DFT results

SevenNet-l3i5 (machine-learned potential) gives Sb3AlAs4 (Pmm2) (remark: without LO-TO splitting) a highest zone-center phonon frequency of 270 cm-1.

MACE-MPA-0 (machine-learned potential) predicts that CoAgSi2 (Pmn2_1) (remark: without LO-TO splitting) has a highest zone-center phonon frequency of 346 cm-1.

PET-OMat-S (machine-learned potential) gives Ga3Al3N3As2P (P31m) (remark: without LO-TO splitting) a highest zone-center phonon frequency of 646 cm-1.

PET-OMAD-S (machine-learned potential) gives Ba2ZrTiO6 (P4mm) (-2% biaxial strain in the (110) plane) (remark: without LO-TO splitting) a highest zone-center phonon frequency of 768 cm-1.

CHGNet 0.3.0 (machine-learned potential) predicts that a free-standing 2D crystal of Au2Se2Te (remark: without LO-TO splitting) has a highest zone-center phonon frequency of 151 cm-1.

PBE+D3(BJ) predicts that antifluorite Mg2Sn (Fm-3m) (remark: without LO-TO splitting) has a highest zone-center phonon frequency of 222 cm-1. When Mg2Sn (Fm-3m) is measured, the highest zone-centre phonon is 221 cm⁻¹ (antifluorite, ceramic, 300 K, Raman spectroscopy).

PET-OMat-S (machine-learned potential) gives MgHgAsBr (R3m) (remark: without LO-TO splitting) a highest zone-center phonon frequency of 288 cm-1.

PBEsol gives VSi2 (I4/mmm) (remark: without LO-TO splitting) a highest zone-center phonon frequency of 405 cm-1.

PET-MAD-S 1.6 (machine-learned potential) gives InGaAl2Se6 (R3) (remark: without LO-TO splitting) a highest zone-center phonon frequency of 303 cm-1.

Stillinger-Weber (force field) gives zinc-blende CdTe (F-43m) (+0.8% uniaxial strain along [001]) (remark: without LO-TO splitting) a highest zone-center phonon frequency of 170 cm-1. Experiment gives unstrained CdTe (F-43m) a highest zone-centre phonon of 141 cm⁻¹ (Raman scattering).

PBE predicts that GaYN2 (P-6m2) (remark: without LO-TO splitting) has a highest zone-center phonon frequency of 584 cm-1.

PBE gives Sc3In2N5 (R-3m) (+1.5% biaxial strain in the (0001) plane, other dimensions held) (remark: without LO-TO splitting) a highest zone-center phonon frequency of 581 cm-1.

SevenNet-0 (machine-learned potential) gives HfGeO4 (I4_1/a) (remark: without LO-TO splitting) a highest zone-center phonon frequency of 727 cm-1.

PBEsol gives NaLaZr2O6 (Imm2) (+2% uniaxial strain along [010], other dimensions held) (remark: without LO-TO splitting) a highest zone-center phonon frequency of 769 cm-1.

PET-OMat-S (machine-learned potential) predicts that WPtSi (Pnma) (remark: without LO-TO splitting) has a highest zone-center phonon frequency of 426 cm-1.

PBEsol gives HfZr (P-6m2) (+1.5% biaxial strain in the (0001) plane) (remark: without LO-TO splitting) a highest zone-center phonon frequency of 138 cm-1.

SevenNet-l3i5 (machine-learned potential) gives Cu2NiBi (Fm-3m) (remark: without LO-TO splitting) a highest zone-center phonon frequency of 120 cm-1.

rev-vdW-DF2 gives InGaSe2 (R3m) (+4.5% uniaxial strain along [1-100]) (remark: without LO-TO splitting) a highest zone-center phonon frequency of 249 cm-1.

LDA predicts that tiemannite (HgSe) (-2.4% biaxial strain in the (111) plane) (remark: without LO-TO splitting) has a highest zone-center phonon frequency of 148 cm-1. When unstrained HgSe (F-43m) is measured, the highest zone-centre phonon is 133 cm⁻¹ (90 K, Raman scattering).

MACE-MPA-0 (machine-learned potential) gives Y2Tl5In (I4/mmm) (remark: without LO-TO splitting) a highest zone-center phonon frequency of 120 cm-1.

MACE-MPA-0 (machine-learned potential) predicts that rock-salt HfC (Fm-3m) (-3% biaxial strain in the (110) plane) (remark: without LO-TO splitting) has a highest zone-center phonon frequency of 477 cm-1.

PET-OMat-S (machine-learned potential) predicts that Mg8SSe4Te3 (P3m1) (remark: without LO-TO splitting) has a highest zone-center phonon frequency of 362 cm-1.

PBEsol predicts that CuGaS2 (P4/mmm) (+3% uniaxial strain along [001], other dimensions held) (remark: without LO-TO splitting) has a highest zone-center phonon frequency of 277 cm-1. Measurements on unstrained CuGaS2 (chalcopyrite, I-42d) find a highest zone-centre phonon of 372 cm⁻¹ (Raman spectroscopy).

MACE-MPA-0 (machine-learned potential) predicts that TaSbO5 (P2/m) (remark: without LO-TO splitting) has a highest zone-center phonon frequency of 841 cm-1.